Simulation summary

r2SCAN+rVV10 run on monoclinic potassium amide (KNH₂) (P2₁/m, no. 11) finished: volume = 12.7 Å³/atom; vs experimental value: volume 13.86 Å³/atom (diffraction)
r²SCAN run on LaCo2Zn (R-3m) finished: volume = 19.2 Å³/atom
r2SCAN+rVV10 run on TlBa2YS5 (Cmc21) finished: volume = 26.6 Å³/atom
r2SCAN+U run on orthorhombic samarium cobaltite finished: volume = 10.6 Å³/atom; vs experimental value: volume 10.59 Å³/atom (diffraction)
r²SCAN run on tetragonal HfPdPt₆ (P4/mmm, no. 123) finished: volume = 15.6 Å³/atom
r²SCAN run on hexagonal Ag₂AuV₃S₆ (P6̄2m, no. 189) finished: volume = 17.3 Å³/atom
r²SCAN run on hexagonal ThNi₅ (P6/mmm, no. 191) finished: volume = 13.7 Å³/atom; vs experimental value: volume 13.96 Å³/atom (diffraction)
r²SCAN run on hexagonal La₅Al₅Sn (P6̄m2, no. 187) finished: volume = 26.5 Å³/atom
r2SCAN+rVV10 run on tetragonal CsCmTe₄ (P4/nbm, no. 125) finished: volume = 37.5 Å³/atom
r²SCAN run on monoclinic CsLa(SeO₃)₂ (C2/c, no. 15) finished: volume = 18.6 Å³/atom
r²SCAN run on rhombohedral Au₄ZnGa₂ (R3̄m, no. 166) finished: volume = 17.4 Å³/atom
r²SCAN run on tetragonal Pd₂Cu₃Au (P4/mmm, no. 123) finished: volume = 13.6 Å³/atom
r2SCAN+rVV10 run on rhombohedral Li₂Hf(OH)₆ (R3̄, no. 148) finished: volume = 7.9 Å³/atom
r2SCAN+U run on monoclinic K₂PuO₂Cl₄ (C2/m, no. 12) finished: volume = 25.4 Å³/atom
r2SCAN+rVV10 run on orthorhombic CsUTiSe₅ (Pmma, no. 51) finished: volume = 27.4 Å³/atom
r²SCAN run on Sr2Ag6ZnGa (C2/m) finished: volume = 23.6 Å³/atom
r2SCAN+U run on orthorhombic FeHf₂F₁₁ (Ibam, no. 72) finished: volume = 13.4 Å³/atom
r2SCAN+rVV10 run on K3NaPa2Te6 (C2/m) finished: volume = 36.5 Å³/atom
r2SCAN+rVV10 run on tetragonal La₂Pd₂Bi (P4/mbm, no. 127) finished: volume = 25.1 Å³/atom
r²SCAN run on HfTiSbAs (P63mc) finished: volume = 20.4 Å³/atom
r²SCAN run on LaCoNiGe2 (I-4m2) finished: volume = 17.4 Å³/atom
r²SCAN run on monoclinic V₆Cr₃Mn (P2₁/m, no. 11) finished: volume = 12.7 Å³/atom
r²SCAN run on orthorhombic CsBaHgF₆ (Imma, no. 74) finished: volume = 21.2 Å³/atom
r²SCAN run on Ba12Ga6Al (C2/m) finished: volume = 43.3 Å³/atom